DFT results

At the DFT (r2SCAN) level, LiHg2SbF6 (space group P1) shows a volume of 17.9 Å³ per atom.

According to DFT (r2SCAN), PtAlSi (space group F-43m, cubic) has a volume of 16.2 Å³ per atom.

At the DFT (LDA) level, Cu8Zn15Te6 (space group P-4m2, tetragonal) shows a volume of 18.0 Å³ per atom.

According to r2SCAN+rVV10, KLi2Ru2P2 (space group I4/mmm, tetragonal) has a volume of 20.8 Å³ per atom.

According to r2SCAN+rVV10, In2Sn17 (space group P1, triclinic) has a volume of 36.1 Å³ per atom.

At the DFT-PBEsol level, LaPdSb2 (space group P4/nmm, tetragonal) shows a volume of 24.8 Å³ per atom.

At the hybrid DFT (HSE06) level, GaSiP (space group Cm, monoclinic) shows a volume of 20.3 Å³ per atom.

According to DFT (r2SCAN), Ir3Zn2Ge (space group P-62m) has a volume of 14.1 Å³ per atom.

At the r2SCAN+rVV10 level, Au2O(SeO3)2 (space group Pba2, orthorhombic) shows a volume of 14.3 Å³ per atom. When Au2O(SeO3)2 (Pba2) is measured, the volume is 14.18 Å³/atom (diffraction).

According to vdW-DF3-opt2, Li3Ag3H2 (space group R-3m, rhombohedral) has a volume of 12.4 Å³ per atom.

According to r2SCAN+rVV10, NaPOS2 (space group P21) has a volume of 21.0 Å³ per atom.

According to r2SCAN+rVV10, tetragonal CsPb2Br5 (space group I4/mcm) has a volume of 33.5 Å³ per atom.

According to DFT-PBEsol, Lu5YNiCu3 (space group P4mm, tetragonal) has a volume of 20.4 Å³ per atom.

According to r2SCAN+U+rVV10, CdMn2Br6 (space group P-31m) has a volume of 27.5 Å³ per atom.

According to DFT (r2SCAN), Ni3In2Ga (space group P-6m2) has a volume of 15.9 Å³ per atom.

According to DFT-PBE, NaSrSb (space group P-62m, hexagonal) has a volume of 32.4 Å³ per atom.

At the DFT (r2SCAN) level, RbIr4Si3 (space group P4/mmm, tetragonal) shows a volume of 19.4 Å³ per atom.

At the DFT (r2SCAN) level, Al2BP3O12 (space group C2, monoclinic) shows a volume of 13.2 Å³ per atom.

At the DFT (r2SCAN) level, SrCaHg6 (space group P-6m2, hexagonal) shows a volume of 26.0 Å³ per atom.

According to hybrid DFT (HSE06), SrTiO3 (space group R-3c, rhombohedral) has a volume of 11.8 Å³ per atom. Measurements on SrTiO3 (Pm-3m) find a volume of 11.91 Å³/atom (diffraction).

At the r2SCAN+rVV10 level, α-ThCl4 shows a volume of 26.4 Å³ per atom. When ThCl4 (I41/amd) is measured, the volume is 26.88 Å³/atom (diffraction).

At the DFT (r2SCAN) level, Sm3BiO7 (space group Amm2, orthorhombic) shows a volume of 14.5 Å³ per atom.

According to vdW-DF-cx, NbO2I (space group Ama2, orthorhombic) has a volume of 19.1 Å³ per atom.

According to r2SCAN+rVV10, AcCl3 (space group P6_3/m, hexagonal) has a volume of 28.6 Å³ per atom. As measured, AcCl3 (P63/m) has a volume of 28.74 Å³/atom (diffraction).